DFT-HSE06 gives tetragonal MgGa₂Se₄ (No. 111) a calculated band gap of 2.25 eV. In the lab, MgGa2Se4 (defect chalcopyrite-like, tetragonal, I-4) shows a band gap of 2.96 eV (powder, 300 K, UV-Vis-NIR diffuse reflectance). M05 predicts that NaCaSb (F-43m) has a calculated band gap of 3.41 eV. r²SCAN+rVV10 gives HfNiAuAl (P-3m1) a calculated band gap of 0.00 eV. DFT-r2SCAN gives orthorhombic BaPt₂CuAgAu (No. 66) ((1,1) superlattice) a calculated band gap of 0.00 eV. DFT-PBEsol predicts that tetragonal EuFCl (No. 129) has a calculated band gap of 0.46 eV. B1WC predicts that CuAu-type CuInSe₂ has a calculated band gap of 0.56 eV. Experiment gives CuInSe2 (chalcopyrite, I-42d) a band gap of 0.99 eV. mTASK predicts that laitakarite (Bi₄Se₂S) has a calculated band gap of 0.00 eV. DFT-HSE06 predicts that monoclinic Au₂MnRhS₄ (No. 13) ((2,2) superlattice) (remark: doubtful: the cell isn't fully relaxed) has a calculated band gap of 0.00 eV. DFT-HSE06 predicts that Sr4RhAu (P4/mmm) (1 + 1 superlattice) has a calculated band gap of 0.00 eV. DSH predicts that tetragonal CdAt₂ (No. 122) has a calculated band gap of 3.26 eV. optB88-vdW+U+SOC gives Gd2VAsO8 (Pmma) (2 + 2 superlattice) a calculated band gap of 3.76 eV. DFT-r2SCAN gives NaTmS2 (R-3m) (remark: doubtful: so small a gap may close between the k-points) a calculated band gap of 0.05 eV. DFT (LDA) gives TaRu2In (Fm-3m) a calculated band gap of 0.00 eV. DFT-HSE06 gives SnO (Pbcm) a calculated band gap of 2.29 eV. Measurements on SnO (P4/nmm) find a band gap of 0.7 eV (indirect, approximate). HSE12s predicts that monoclinic CsGdSeS (No. 10) ((1,1) superlattice) has a calculated band gap of 2.43 eV. DFT-r2SCAN gives bct In a calculated band gap of 0.00 eV. As measured, it has a band gap of 0 eV (a metal, no gap). PBEsol+DMFT predicts that NiPtAuZn (P4/mmm) (2 + 2 superlattice) has a calculated band gap of 0.00 eV. DFT-HSE06 predicts that monoclinic Mg₂Zn₂Cd₂S₄TeSe (No. 8) ((1,1) superlattice) has a calculated band gap of 1.79 eV. DFT-r2SCAN predicts that orthorhombic LaTaFeSn₂ (No. 67) ((1,1) superlattice) has a calculated band gap of 0.00 eV. DFT-HSE06 gives tetragonal MoBO₄ (No. 82) a calculated band gap of 2.11 eV. DFT-HSE06 gives tetragonal Sr₂Pt₄SnGeSi₂ (No. 115) ((1,1) superlattice) a calculated band gap of 0.00 eV. DFT-PBEsol predicts that monoclinic AlGa (No. 12) ((2,2) superlattice) (remark: doubtful: it relaxed to a cell whose proportions differ from the given one's by over 8%) has a calculated band gap of 0.00 eV. rev-vdW-DF2 gives orthorhombic TiCl₂I₂ (No. 65) a calculated band gap of 0.33 eV. DFT-r2SCAN gives rhombohedral NbWB₄ (No. 160) ((1,1) superlattice) a calculated band gap of 0.00 eV. DFT-HSE06 gives monoclinic CrWB₈ (No. 10) ((1,1) superlattice) a calculated band gap of 0.00 eV. RS-DDH gives orthorhombic Cd₂SiGeN₄ (No. 17) ((2,2) superlattice) a calculated band gap of 2.61 eV. DFT-HSE06 predicts that tetragonal Ru₂CuAl₂ (No. 107) has a calculated band gap of 0.00 eV. DFT-HSE06 predicts that monoclinic La₂Se₃ (No. 11) has a calculated band gap of 1.31 eV. Measurements on La2Se3 (I-43d) find a band gap of 2.3 eV. DFT-HSE06 predicts that orthorhombic Cu₃Ag₃Al₂ (No. 25) ((1,1) superlattice) has a calculated band gap of 0.00 eV. DFT-HSE06 predicts that InAlSb2 (P63mc) has a calculated band gap of 0.00 eV. BEEF-vdW gives Zr2Al3 (Fdd2) a calculated band gap of 0.00 eV. DFT-HSE06 predicts that ceria (CeO₂) has a calculated band gap of 3.63 eV. When it is measured, the band gap is 3.23 eV (fluorite, diffuse reflectance).